Zr₇Cs₃BCl₂₀ (R3̄c)
functional: r2SCAN+rVV10
mean atomic volume: 25.9 Å3/atom
measured: volume 26.29 Å³/atom (diffraction)

GaLiRbCsAs₂ (C2/m)
functional: HSE06+D3
mean atomic volume: 26.0 Å3/atom

La₂SrO₄ (P3m1)
functional: r2SCAN+rVV10
mean atomic volume: 16.7 Å3/atom

Cs2LiAlAs2 (Cmce)
functional: optB86b-vdW
mean atomic volume: 28.2 Å3/atom

barium metaplumbate (BaPbO₃) (R3̄c)
functional: r2SCAN meta-GGA
mean atomic volume: 15.8 Å3/atom
measured: BaPbO3 (C2/m): volume 15.47 Å³/atom (diffraction)

Bi₄CaO₉ (P2/c)
functional: r2SCAN+rVV10
mean atomic volume: 14.4 Å3/atom

Cu₂Sr₈Li₂NaSi₄Cl₅ (R3̄m)
functional: HSEsol
mean atomic volume: 25.4 Å3/atom

Sn₇PbSr₁₆O₃₂ (P2/m)
functional: r2SCANh
mean atomic volume: 14.9 Å3/atom

Zn₃NiMgLi (P3m1)
functional: HSE06 hybrid DFT
mean atomic volume: 14.1 Å3/atom

PdCd₁₆Te₁₆ (I4̄3m)
functional: r2SCAN meta-GGA
mean atomic volume: 34.3 Å3/atom

IrNbTa (Cmmm)
functional: r2SCAN meta-GGA
mean atomic volume: 16.6 Å3/atom

Ta2MoSi (P42/nbc)
functional: r2SCAN meta-GGA
mean atomic volume: 16.1 Å3/atom

AlLaCaO₄ (I4mm)
functional: HSEsol
mean atomic volume: 11.8 Å3/atom

BiBe31InTe31 (R3m)
functional: r2SCAN meta-GGA
mean atomic volume: 23.1 Å3/atom

Mn2FeRh4Sn (Pmmn)
functional: r2SCAN meta-GGA
mean atomic volume: 14.6 Å3/atom

AgAlSeS (Pna21)
functional: r2SCAN+rVV10
mean atomic volume: 22.6 Å3/atom

hafnium pyrovanadate (HfV₂O₇) (Pmmn)
functional: r2SCAN+U
mean atomic volume: 15.0 Å3/atom
measured: HfV2O7 (Pa-3): volume 16.77 Å³/atom (diffraction)

Ir₂Sc₂La₃SrO₁₂ (P1)
functional: r2SCAN meta-GGA
mean atomic volume: 12.9 Å3/atom

Ti₁₅S₁₆ (Cm)
functional: DFT (PBEsol)
mean atomic volume: 14.8 Å3/atom

magnesium aluminate spinel (Fd3̄m)
functional: DFT (PBEsol)
mean atomic volume: 9.5 Å3/atom
measured: volume 9.45 Å³/atom (diffraction)

Hg₂PdMg (Fm3̄m)
functional: r2SCAN meta-GGA
mean atomic volume: 18.5 Å3/atom

Sn₆Hf₁₇BiO₄₈ (P2)
functional: r2SCAN meta-GGA
mean atomic volume: 12.3 Å3/atom

MgNi2(BO3)2 (Pnnm)
functional: r2SCAN+U
mean atomic volume: 9.1 Å3/atom

Mn5Al8 (C2/m)
functional: r2SCAN meta-GGA
mean atomic volume: 13.9 Å3/atom

KGaMo3O8 (P63mc)
functional: r2SCAN meta-GGA
mean atomic volume: 15.2 Å3/atom

Zr₃HfScC₄Sb (P6₃mc)
functional: r2SCAN meta-GGA
mean atomic volume: 14.9 Å3/atom

Ag₆Pd₉CsS₂ (P3̄)
functional: r2SCAN meta-GGA
mean atomic volume: 19.2 Å3/atom

Si₂As₂H₇ (P1̄)
functional: r2SCAN meta-GGA
mean atomic volume: 16.3 Å3/atom

IrY₅Te₄ (C2/m)
functional: r2SCAN meta-GGA
mean atomic volume: 29.0 Å3/atom

Cu₅NaS₃ (P6₃22)
functional: r2SCAN meta-GGA
mean atomic volume: 16.1 Å3/atom

Zn₁₂Cu₉CaSr₃N₃ (P4mm)
functional: r2SCAN meta-GGA
mean atomic volume: 15.2 Å3/atom

Zr₄Ge₄Si (Pmmn)
functional: r2SCAN meta-GGA
mean atomic volume: 18.4 Å3/atom